| Formula | Space group | System | Method | Remark | Result | measured |
|---|---|---|---|---|---|---|
| orthorhombic TaTiCo6Al4 | No. 25 | - | PBE | - | longest distance from Ta to its first shell of neighbours 2.560 Å | - |
| SiGe9 | Imm2 | - | PBEsol | doubtful: the gap is so narrow that the bands may be inverted | electron effective mass 0.11 electron masses | - |
| Mo2S3Se | P3m1 | - | PBE+D3(BJ) | - | lowest optical phonon at the zone centre (negative if imaginary) 34.32 cm⁻¹ | - |
| 1T-tantalum disulfide | No. 164 | - | PBE+D3(BJ) | without LO-TO splitting | highest zone-center phonon 377 cm⁻¹ | TaS2 (2H, P63/mmc): highest zone-centre phonon = 400 cm⁻¹ (Raman spectroscopy) |
| monoclinic Pb2Sn2SeSTe2 | No. 6 | +0.5% (001) biaxial strain | PBE | - | volume 31.1 Å³ per atom | - |
| tetragonal GaAlP2 | No. 115 | - | r²SCAN | - | formation energy -0.63 eV per atom | - |
| tetragonal TiSi4C5 | No. 119 | - | PET-MAD-S 1.6 (machine-learned potential) | without LO-TO splitting | highest zone-center phonon 891 cm⁻¹ | - |
| SrLaGaO4 | I4mm | +2% uniaxial strain along [110], other dimensions held | PBEsol | - | mean distance to the nearest neighbour 2.112 Å; shortest distance from Sr to its first shell of neighbours 2.414 Å; longest distance from Sr to its first shell of neighbours 2.791 Å | - |
| rutile germanium dioxide | No. 136 | +1.5% axial strain in the [001] direction | GW (G0W0 from PBEsol) | - | calculated band gap 3.46 eV | unstrained GeO2 (rutile, P42/mnm): band gap = 4.68 eV |
| orthorhombic MnFePtNi5 | No. 38 | - | PW91 | - | calculated band gap 0.00 eV | - |
| rock salt strontium sulfide | No. 225 | - | HSE06@PBE | - | calculated smallest direct gap 4.062 eV | smallest direct gap = 4.83 eV (NaCl structure, 2 K, at X) |
| beta′-AuZn | - | pressurized to 12 GPa | PBEsol | without LO-TO splitting | highest zone-center phonon 177 cm⁻¹ | - |
| rhombohedral Cs4MnAs2Cl12 | No. 166 | uniaxial [1-100] strain of +1.5%, laterally clamped | PBEsol | - | mean distance to the nearest neighbour 2.647 Å; shortest distance from Cl to its first shell of neighbours 2.333 Å; longest distance from Cl to its first shell of neighbours 2.747 Å | - |
| orthorhombic GeSiO4 | No. 65 | (001) in-plane biaxial strain of +3%, no out-of-plane cell relaxation | r²SCAN | - | calculated band gap 3.19 eV | - |
| CaGa2 | P63/mmc | at 0.5 GPa | PBEsol | - | volume 20.2 Å³ per atom | - |
| AuCu3-type YIn3 | Pm-3m | - | r²SCAN | - | formation energy -0.54 eV per atom | - |
| rhombohedral TiAl3O6 | No. 146 | constrained to the YAl3O6 lattice | PBEsol | - | mean distance to the nearest neighbour 1.922 Å; mean distance from the Ti site to its 3 nearest neighbours 2.023 Å | - |
| CsCl-type CoFe | - | -3.6% (001) biaxial strain | PBEsol | - | volume 10.7 Å³ per atom | unstrained CoFe (Pm-3m): volume = 11.66 Å³/atom (diffraction) |
| rhombohedral SrSm | No. 166 | - | PBE | - | density of states within about 0.2 eV of the Fermi level 4.500 states/eV per atom; mean Fermi velocity 0.873 10⁵ m/s; spin polarisation near the Fermi level 80.01 %; largest spin moment on one atom 5.685 μB | - |
| EuTiO3 | Pm-3m | +0.5% biaxial strain in the (001) plane | PBEsol | - | magnetic moment 1.37 μB per atom | unstrained EuTiO3 (perovskite, slightly tetragonal at low temperature, I4/mcm): saturation moment per atom = 1.346 μB (powder, SQUID magnetometry) |
| monoclinic W2Mo5 | No. 12 | - | PBE | - | density of states within about 0.2 eV of the Fermi level 0.575 states/eV per atom | - |
| trigonal Hf2TaC2N | No. 164 | - | MACE-MPA-0 (machine-learned potential) | - | shear modulus (Hill average) 194.8 GPa; Young's modulus (Hill average) 480.9 GPa; elastic constant C11 577.4 GPa; elastic constant C12 186.8 GPa; elastic constant C13 171.0 GPa; elastic constant C33 511.3 GPa | - |
| tetragonal Mn5NiSb5As4 | No. 85 | - | PBE | - | largest spin moment on one atom 3.090 μB | - |
| NbWCr2N2 | P4/nmm | +1.5% biaxial strain in the (100) plane, other dimensions held | r²SCAN | - | density of states within about 0.4 eV of the Fermi level 0.399 states/eV per atom; energy relative to the unstrained cell 10.45 meV/atom; mean in-plane stress, positive in tension 9.912 GPa | - |